Compound & Space group & System & Functional & Remark & Result & expt. \\
\hline
tetragonal LaBiOSe$_{2}$ & P4/nmm & - & HSE & - & calculated band-gap energy 1.03 eV & - \\
Sc2NCl & P63/mmc & - & r²SCAN & - & heat of formation -1.87 eV atom⁻¹ & - \\
orthorhombic Tl$_{2}$CS$_{3}$(001) & Cmcm & - & r2SCAN+rVV10 & perhaps lowered by a distortion & surface energy 0.21 J m-2 & - \\
tetragonal Be$_{4}$PaN$_{4}$ & P4/nbm & neutral vacant nitrogen site & r2SCAN with the RPA's correction & - & formation energy of a neutral N vacancy including the random phase approximation correction 4.66 eV & - \\
MoMnP & P-62m & - & r²SCAN & - & mean atomic volume 12.8 Å³ per atom & - \\
Zr4TlC2 & P63/mmc & (10-13) surface & r²SCAN & - & surface energy 2.00 J m-2 & - \\
trigonal Pt$_{3}$Te$_{7}$(01$\bar{1}$1) & P$\bar{3}$ & - & r2SCAN+rVV10 & - & surface energy 0.52 J m-2 & - \\
rhombohedral InGaSe$_{3}$ & R3m & - & HSE & - & calculated band-gap energy 1.19 eV & - \\
orthorhombic CuMgAsO$_{4}$ & Cmcm & - & r²SCAN & - & bulk modulus K 125 GPa & - \\
hexagonal Hf$_{2}$GeTe$_{2}$ & P6$_{3}$/mmc & - & r2SCAN+D4 & - & total magnetic moment per atom 0.00 μB per atom & - \\
triclinic PbVO$_{3}$(OH) & P$\bar{1}$ & (011) face & r2SCAN+rVV10 & - & surface energy 0.35 J m-2 & - \\
orthorhombic La$_{2}$Zn$_{2}$O$_{5}$ & Pnma & element: O, temperature: 1200, vacancies: 2 & PET-MAD corrected by r2SCAN+U, by classical dynamics & from a line fitted to a curved Arrhenius plot & Arrhenius activation energy of oxygen diffusivity with 2% of oxygen sites unoccupied from MD simulations using a DFT-corrected machine-learning potential 1.35 eV & - \\
Ti8GeSi7 & P-1 & - & r²SCAN & - & bulk modulus K 152 GPa & - \\
cubic PbMg$_{6}$Se$_{8}$ & Fm$\bar{3}$m & - & r2SCAN+rVV10 & - & total magnetic moment per atom 0.00 μB per atom & - \\
CoPd2Sn3Te3 & Pca21 & (001) surface, slab: large & r²SCAN & - & r2SCAN E$_{ad}$(CO) -1.92 eV & - \\
ilmenite-type LiTaO$_{3}$ & - & - & r²SCAN & - & ρ 7.00 g/cm³; ΔE vs. competing phases 52 meV atom⁻¹; atomisation energy per atom 6.48 eV atom⁻¹ & LiTaO3 (trigonal, R3c): density = 7.45 g/cm³ (single crystal, 298 K) \\
Cs2NiPt3Ge4 & C222 & - & GGA-PBEsol & - & ρ 8.43 g/cm³; ΔE vs. competing phases 29 meV atom⁻¹; DOS at E$_{F}$ 0.40 per eV per atom & - \\
ZnFe2O4 & R-3 & - & r2SCAN+U & - & bulk modulus K 124 GPa & ZnFe2O4 (franklinite, Fd-3m): bulk modulus = 182.4 GPa (single crystal, adiabatic, synthetic crystal, ultrasonic) \\
triclinic CeHf$_{6}$O$_{9}$N$_{3}$ & P1 & - & r²SCAN & - & rigidity modulus 82 GPa; elastic modulus (E) 215 GPa & - \\
hexagonal TmPtAs & P$\bar{6}$m2 & - & RPBE & - & E$_{ad}$ of H using RPBE -0.35 eV & - \\
Hf3Si3As2Te & C2/m & - & r²SCAN & - & mean atomic volume 18.6 Å³ per atom & - \\
famatinite-type InGa$_{3}$N$_{4}$ & - & - & HSE & - & calculated band-gap energy 2.20 eV & In0.25Ga0.75N (alloy, wurtzite, P63mc): band gap = 2.71 eV (film, spectroscopic ellipsometry) \\
triclinic CuCrO$_{4}$ & P$\bar{1}$ & - & r2SCAN+U+rVV10 & - & max. atomic moment 0.70 μB; magnetisation μ$_{0M}$ 0.00 T; FM stabilisation energy against the most favourable competing order -18.4 meV per magnetic atom & - \\
cubic SrLaAlTiO$_{6}$(211) & F$\bar{4}$3m & - & r²SCAN & - & surface energy 1.51 J m-2 & - \\
tetragonal Mg$_{4}$CdTe$_{5}$ & I$\bar{4}$ & - & DD-r2SCANH with spin-orbit coupling & - & smallest vertical gap relative to the band gap E$_{g}$, both from DD-r2SCANH 0.00 eV & - \\
triclinic La$_{7}$YBi$_{7}$IO$_{32}$ & P1 & without spin polarization & r²SCAN & - & mean atomic volume 14.7 Å³ per atom & - \\
monoclinic Pr$_{2}$IrCu & P2$_{1}$/m & - & GGA-PBEsol & - & bulk modulus K 69 GPa & - \\
monoclinic Ti$_{2}$TaO$_{2}$N(010) & C2/m & - & r²SCAN & - & WF 2.93 eV & - \\
orthorhombic PrYSiO$_{4}$Te & Pbcm & - & r²SCAN & - & bulk modulus K 113 GPa & - \\
orthorhombic ScGaO$_{3}$ & Pnma & - & r²SCAN & - & heat of formation -2.92 eV atom⁻¹ & - \\
SmCo2Ge2 & I4/mmm & - & r²SCAN & - & rigidity modulus 73 GPa; elastic modulus (E) 182 GPa & - \\
tetragonal Cr$_{3}$Ru$_{2}$InGe & P4/nmm & - & r²SCAN & - & bulk modulus K 109 GPa & - \\